Q: What does r²SCAN+D3(BJ) give for monoclinic Ti3Te2Se [C2/m]?
A: The D(E) averaged from about 0.4 eV below to about 0.4 eV above E_F is 0.694 states/eV per atom.

Q: What does HSE06+D3 give for ZrTeSe4 [C2/m] (-3% biaxial strain in the (100) plane)?
A: The cell volume per atom is 25.9 A^3/atom.

Task: estimate the TM result for trigonal In2PdAu2Ag [P3m1].
Answer: D(E) averaged from about 0.2 eV below to about 0.2 eV above E_F 0.267 states/eV per atom

Task: estimate the MACE-MPA-0 (machine-learned potential) result for Ni5Co2SiGe3 [P3m1].
Answer: incompressibility 162 GPa

Q: What does r²SCAN+D3(BJ) give for monoclinic ReW2S4Se2 [Cm] (at 2 GPa)?
A: The D(E) averaged from about 0.2 eV below to about 0.2 eV above E_F is 0.476 states/eV per atom.

Q: What does PET-OMat-S (machine-learned potential) give for triclinic Nb2Ta2SiP7 [P1]?
A: The softest optical mode frequency at q = 0 (negative if unstable) is 115.7 cm-1.

Task: estimate the DFT (r2SCAN) result for trigonal Mo2Ta2CN3 [P3m1] (-1% uniaxial strain along [0001]).
Answer: D(E) averaged from about 0.2 eV below to about 0.2 eV above E_F 0.303 states/eV per atom, strain energy 2.375 meV atom⁻¹ and longitudinal stress in uniaxial tension (+) or compression (−) -7.037 GPa

Q: What does SevenNet-0 (machine-learned potential) give for tetragonal ZnY2Si [P4/mmm]?
A: The incompressibility is 69 GPa.

Task: estimate the DFT (LDA) result for tetragonal Al8Ir [I4/mmm] (-2.25% biaxial strain in the (110) plane).
Answer: D(E) averaged from about 0.2 eV below to about 0.2 eV above E_F 0.423 states/eV per atom

Task: estimate the MACE-MPA-0 (machine-learned potential) result for LiCu2TaSeS3 [Imm2].
Answer: E_form -0.78 eV per atom

Task: estimate the PET-MAD-S 1.6 (machine-learned potential) result for hexagonal GeC [P-6m2].
Answer: cell volume per atom 11.0 A^3/atom

Q: What does DFT (r2SCAN) give for cubic AlMn [Pm-3m] (-1.5% uniaxial strain along [111]) (remark: doubtful)?
A: The strain energy is 2.601 meV atom⁻¹ and the longitudinal stress in uniaxial tension (+) or compression (−) is -4.441 GPa.

Task: estimate the DFT (PBEsol) result for tetragonal Ru2LaGeSi [I4mm].
Answer: cell volume per atom 17.8 A^3/atom

Q: What does hybrid DFT (HSE06) give for orthorhombic Th4N2Bi2SO [C222] (+0.5% biaxial strain in the (100) plane)?
A: The d_max from N to its first coordination shell is 2.467 Å and the relative change in the (100) interplanar spacing is -0.285 %.

Q: What does r²SCAN+rVV10 give for monoclinic C2H8ZnN2O4Te2 [P21/c] (at 8 GPa) (remark: doubtful)?
A: The directional harmonic mean hole mass ⟨1/m_h*⟩⁻¹ is 0.823 m0.

Task: estimate the PET-MAD-S 1.6 (machine-learned potential) result for rhombohedral BiBaO3 [R-3].
Answer: cell volume per atom 16.5 A^3/atom
When it is measured, the volume is 16.58 Å³/atom (diffraction).

Task: estimate the DFT (PBEsol) result for tetragonal InNi2Ti2 [P4/mbm].
Answer: cell volume per atom 14.5 A^3/atom

Task: estimate the DFT (PBEsol) result for Al3VC2P2 [P-3m1].
Answer: D(E) averaged from about 0.4 eV below to about 0.4 eV above E_F 0.357 states/eV per atom

Q: What does rMS-RPBEl give for tetragonal Cu2EuSi2 [I4/mmm] (at 8 GPa)?
A: The D(E) averaged from about 0.2 eV below to about 0.2 eV above E_F is 1.147 states/eV per atom, the spin polarisation near the Fermi level is 75.10 % and the largest on-site spin moment is 6.406 μB.

Q: What does v2-sregTM give for TcF6 [R-3] (at 1 GPa)?
A: The theoretical band gap E_g is 0.00 eV.

Q: What does EAM (force field) give for Ti3Mo5 [Cmmm] (remark: without LO-TO splitting)?
A: The highest phonon wavenumber at q = 0 (without LO–TO splitting) is 304 cm-1.

Task: estimate the DFT (r2SCAN) result for cubic Cs2SbF6 [Fm-3m].
Answer: polycrystalline P-wave velocity 2.284 km/s, polycrystalline transverse sound velocity 1.119 km/s and Debye temperature (elastic) 134.1 K

Q: What does DFT (PBEsol) give for tetragonal Be4CdS2Se3 [I-4m2]?
A: The cell volume per atom is 17.6 A^3/atom.

Task: estimate the DFT (PBEsol) result for Fe2Co3 [P3m1] (remark: doubtful).
Answer: net magnetic moment μ 1.91 μB/atom

Task: estimate the PBEsol+DMFT result for lacunar spinel GaNb4S8 (at 8 GPa).
Answer: largest lasting magnetic moment of any d shell in the paramagnetic regime 0.147 μB, largest instantaneous d-shell moment m_inst 1.674 μB and effective mass enhancement 1.129

Q: What does DFT (r2SCAN) give for MgPb3Sn2S6 [P3m1]?
A: The theoretical band gap E_g is 0.16 eV.

Task: estimate the optB88-vdW result for tetragonal Pb4GeSe5 [I4].
Answer: theoretical band gap E_g 0.68 eV
Measurements on Pb4GeSe5 (alloy, Fm-3m) find a band gap of 0.35 eV (300 K).

Q: What does rVV10 give for orthorhombic Ag2GeSSe2 [Cmc21]?
A: The D(E) averaged from about 0.4 eV below to about 0.4 eV above E_F is 0.117 states/eV per atom.

Task: estimate the DFT (r2SCAN) result for orthorhombic Sn2AuSr [Cmcm].
Answer: cell volume per atom 27.7 A^3/atom

Task: estimate the DFT (r2SCAN) result for orthorhombic CdCa2Te3 [Immm].
Answer: CBM effective mass 0.73 m0

Task: estimate the hybrid DFT (HSE06) result for monoclinic CuZnMg5Ca [C2/c].
Answer: D(E) averaged from about 0.4 eV below to about 0.4 eV above E_F 0.392 states/eV per atom

Q: What does rev-vdW-DF2 give for monoclinic PS2 [C2] (remark: doubtful: it relaxed to a cell whose proportions differ from the given one's by over 8%)?
A: The theoretical band gap E_g is 1.66 eV.